Computed values

GLLB-SC run on Pb2ZrTiO6 (PZT 50/50) (P4mm, #99), biaxially strained by +2.4% in the (001) plane finished: calculated electronic band gap = 3.3 eV
LDA run on ScGe2SbSe5 (P3m1, #156), biaxially strained by -0.75% in the (0001) plane finished: calculated electronic band gap = 0.5 eV
r2SCAN run on vacancy-ordered double perovskite rubidium hexabromostannate finished: calculated electronic band gap = 1.7 eV
LDA run on ZrNb2CN2 (Immm, #71) finished: calculated electronic band gap = 0.0 eV
PBE run on ordered PbS0.5Se0.5 (R-3m, #166) finished: calculated electronic band gap = 0.5 eV; vs measured: PbS0.5Se0.5 (alloy, Fm-3m): band gap = 0.33 eV (300 K)
RPBE run on intermetallic MnFePd (Fmm2, #42) finished: calculated electronic band gap = 0.0 eV
HSE06 run on GeBiSb3Te7 (P3m1, #156) (remark: doubtful: the step to a band edge, which was taken from another method's bands, may not hold here) finished: calculated electronic band gap = 0.5 eV
rSCAN run on SbAlO3 (P4mm, #99), at 2 GPa finished: calculated electronic band gap = 1.5 eV
PBE0@PBE run on ordered MoS0.5Se1.5 (P3m1, #156) finished: calculated electronic band gap = 1.6 eV
LDA run on lithium indium bromide LiInBr4 (P3m1, #156) finished: calculated electronic band gap = 0.2 eV
HSE06@PBE run on Sb2SSeI2 (Pmn21) finished: calculated electronic band gap = 2.1 eV
PBE run on zinc-blende CdS (F-43m), +1% uniaxial strain along [001] finished: calculated electronic band gap = 1.1 eV; vs measured: unstrained CdS (sphalerite, F-43m): band gap = 2.4 eV
LAK run on CdAgPO4 (Cmcm, #63) finished: calculated electronic band gap = 1.6 eV
PBE run on hexagonal close-packed rhenium, at 15 GPa finished: calculated electronic band gap = 0.0 eV; vs measured: Re (P63/mmc) at ambient pressure: band gap = 0 eV (a metal, no gap)
PBE run on PbSi5N8 (I-4) finished: calculated electronic band gap = 2.0 eV
HSE06 run on HfSnS2Se2, sheet, strained +1.5% along both in-plane axes (remark: doubtful: the gap is so narrow that the bands may be crossed or inverted) finished: calculated electronic band gap = 0.1 eV
PBEsol run on TaSi2C3 (P3m1, #156), ε_[0001] = +3%, uniaxial finished: calculated electronic band gap = 0.0 eV
PBEsol run on hexagonal cadmium telluride, +1% (0001) biaxial strain, out-of-plane dimension fixed finished: calculated electronic band gap = 0.6 eV; vs measured: CdTe (P63mc): band gap = 1.47 eV (film, UV-Vis absorption)
RPBE run on strontium lead tin oxide SrPbSn2O6 (I-42m, #121), ε_[001] = -1%, uniaxial finished: calculated electronic band gap = 1.3 eV
PBEsol run on PdF2 (palladium(II) fluoride) (P4_2/mnm, #136), lattice fixed to that of CoF2 finished: calculated electronic band gap = 0.0 eV
PBE run on hafnium vanadium silicide HfV3Si4 (Pmm2, #25) finished: calculated electronic band gap = 0.0 eV
r2SCAN run on TiSn3S4Se4 (Cm) finished: calculated electronic band gap = 0.4 eV
PBE run on intermetallic Na8InHg3Pb4 (P-6m2, #187), biaxially strained by +3% in the (0001) plane finished: calculated electronic band gap = 0.0 eV
PBEsol run on HfGe2TiO8 (C2/m), -1% biaxial strain in the (010) plane finished: calculated electronic band gap = 1.4 eV
SCAN run on lead tin telluride PbSn4Te5 (I4/mmm, #139) (remark: doubtful: the gap is so narrow that the bands may be crossed or inverted) finished: calculated electronic band gap = 0.1 eV
PBEsol run on In4AlN5 (C2/m), -2% biaxial strain in the (001) plane finished: calculated electronic band gap = 0.6 eV
r2SCAN run on BaTaO3 (Pm-3m), +3% biaxial strain in the (111) plane finished: calculated electronic band gap = 0.0 eV
PBE+D3 run on Ga3Al2Sb5 (R3m) (remark: doubtful: the gap is so narrow that the bands may be crossed or inverted) finished: calculated electronic band gap = 0.1 eV; vs measured: Al0.4Ga0.6Sb (alloy, F-43m): band gap = 1.16 eV (300 K, cast ingot, p-type 8.6e17 to 2.8e18 cm-3, optical)
r2SCAN run on Ga4AlP4As (Imm2) finished: calculated electronic band gap = 1.8 eV
PBE+D3(BJ) run on InBPAs (P3m1) finished: calculated electronic band gap = 0.0 eV
GFN1-xTB (tight binding) run on SnSi3C4 (P-43m), -3.6% uniaxial strain along [111] finished: calculated electronic band gap = 1.9 eV
HSE06@PBE run on BiTeCl (bismuth tellurochloride) (P6_3mc, #186), biaxially strained by -1% in the (0001) plane finished: calculated electronic band gap = 1.8 eV; vs measured: unstrained BiTeCl (polar hexagonal layered, P63mc): band gap = 0.7 eV (optical spectroscopy)